Calculations on Zn$_3$Hg$_5$S$_7$Se (P3m1, #156) (biaxially strained by -0.5% in the (11-20) plane) with PET-MAD-S 1.6 (machine-learned potential) yield an energy relative to the unstrained structure of 0.310 meV/atom and an average in-plane normal stress (+ tensile, − compressive) of -0.427 GPa.
Calculations on Al$_5$GaN$_6$ (aluminum gallium nitride) (P31m, #157) with DFT-r2SCAN yield a compression modulus of 209 GPa.
With DFT-PBE, we obtain for the Ti-Co-Cu-Al compound TiCoCuAl (P4mm, #99) a density of electronic states g(E) within roughly 0.2 eV on either side of the Fermi level of 0.733 states/eV per atom and an average electron speed at the Fermi level of 2.854 10⁵ m/s.
With DFT-PBEsol, we obtain for baddeleyite-type TiO$_2$ (P2$_1$/c, #14) a calculated band gap of 2.20 eV. Experiment gives TiO2 (phase not stated) a band gap of 3.0 eV (bulk).
With DFT-r2SCAN, we obtain for RbCdF$_3$ (rubidium cadmium fluoride) (Pm-3m, #221) (biaxially strained by -1.5% in the (110) plane) an effective mass of electrons of 0.44 m₀.
With PET-OMat-S (machine-learned potential), we obtain for HfZrS$_4$ (hafnium zirconium sulfide) (Cmmm, #65) a volume per atom of 23.2 Å^3/atom.
Calculations on BaO (barium oxide) (P4/nmm, #129) (at the lattice parameters of PbO) with DFT (LDA) (remark: doubtful) yield a m$_h$* (harmonic average over directions) of 1.457 m₀.
With DFT-r2SCAN, we obtain for In2GaAl3N6 (P31m) (+2.4% uniaxial strain along [0001]) a calculated band gap of 1.65 eV.
With DFT-PBE, we obtain for YCrO3 (Pnma) (-1.5% biaxial strain in the (001) plane, other dimensions held) (remark: not the ground state) a mean distance to the closest neighbouring atom of 2.027 Å, a d$_{min}$(Y–first shell) of 2.220 Å and a longest Y–neighbour distance in the first coordination sphere of 2.635 Å.
Calculations on TiTe$_2$ (titanium telluride) (P6$_3$/mmc, #194) with rev-vdW-DF2 yield a compression modulus of 33 GPa. When TiTe2 (1T, CdI2-type trigonal, P-3m1) is measured, the bulk modulus is 28.6 GPa (powder, high-pressure synchrotron XRD).
Calculations on KBiHf$_2$O$_6$ (potassium bismuth hafnium oxide) (Amm2, #38) with DFT-PBEsol yield a volume per atom of 13.9 Å^3/atom.
Calculations on the Ni-Pt compound NiPt (P2, #3) (+1.6% [001] uniaxial strain) with DFT-PBE yield a volume per atom of 13.6 Å^3/atom.
Calculations on Ge2C (P3m1) (at 6 GPa) with GFN1-xTB (tight binding) yield a calculated band gap of 0.00 eV.
With PET-OMat-S (machine-learned potential), we obtain for In$_3$AlN$_2$As$_2$ (Pm, #6) (-2.25% [100] uniaxial strain) a volume per atom of 19.6 Å^3/atom.
With DFT-PBEsol, we obtain for LiBiO$_3$ (lithium bismuth oxide) (R3c, #161) a single-crystal elastic constant C13 of 62.54 GPa, a single-crystal elastic constant C33 of 172.9 GPa, a single-crystal elastic constant C44 of 79.95 GPa, an isotropic Poisson ratio (VRH) of 0.221, a longitudinal sound speed in the polycrystalline material of 4.965 km/s and an isotropic aggregate V$_S$ of 2.971 km/s.
With DFT-r2SCAN, we obtain for Ga$_2$InAsSb$_2$ (I-4m2, #119) a lowest optical phonon frequency at Γ (imaginary shown as negative) of 42.99 cm-1.
With PET-OMAD-S+D3(BJ) (machine-learned potential), we obtain for wurtzite LiBr (P6$_3$mc, #186) a compression modulus of 23 GPa. Measurements on LiBr (Fm-3m) find a bulk modulus of 23.8 GPa.
Calculations on SnAl$_2$HfO$_6$ (tin aluminum hafnium oxide) (P4/mmm, #123) with DFT-PBE yield a volume per atom of 10.3 Å^3/atom.
Calculations on Na$_6$CuCrF$_{12}$ (sodium copper chromium fluoride) (R-3, #148) with PBE+U yield a calculated E$_{CBM}$ − E$_{VBM}$ over the mesh k-points only (may exceed the true E$_g$, taken as 0 if below 0.1 eV) of 0.87 eV.
With DFT-PBE, we obtain for Li$_2$HN (R3m, #160) a volume per atom of 8.4 Å^3/atom.
Calculations on Nb$_4$AsP$_3$ (Pmm2, #25) (biaxially strained by +2% in the (001) plane) with DFT (LDA) yield a density of electronic states g(E) within roughly 0.2 eV on either side of the Fermi level of 0.157 states/eV per atom.
With SevenNet-l3i5+D3(BJ) (machine-learned potential), we obtain for AlB$_7$N$_8$ (Pmm2, #25) (under 3 GPa pressure) a volume per atom of 8.8 Å^3/atom.
Calculations on PtS (P42/mmc) (+0.75% biaxial strain in the (001) plane) with DFT-PBEsol yield a lattice constant a of 3.501 Å, a unit cell dimension c of 6.029 Å, a ρ$_{calc}$ of 10.21 g/cc, a mean distance to the closest neighbouring atom of 2.310 Å, a d$_{min}$(Pt–first shell) of 2.310 Å and a longest Pt–neighbour distance in the first coordination sphere of 2.310 Å. Experimentally, unstrained PtS (P42/mmc) has a density of 10.25 g/cm³. Experimentally, unstrained PtS (tetragonal, B17, P42/mmc) has a = 3.469, c = 6.109 Å.
With PET-OMat-S (machine-learned potential), we obtain for the Ru-Ni compound Ru$_2$Ni (P-3m1, #164) a polycrystalline shear modulus in the Voigt-Reuss-Hill approximation of 127.3 GPa, an isotropic Young's modulus in the Voigt–Reuss–Hill (VRH) scheme of 325.9 GPa, a single-crystal elastic constant C11 of 461.8 GPa, a single-crystal elastic constant C12 of 176.3 GPa, a single-crystal elastic constant C13 of 119.8 GPa and a single-crystal elastic constant C33 of 469.2 GPa.